Simulation summary

crystal	space group	method	result	measured
bcc Fe	-	revPBE	V/N 11.6 Å³ per atom	volume 11.78 Å³/atom (diffraction)
monoclinic BaTiTe3	Pm	PBE	ΔHf -0.96 eV atom⁻¹	-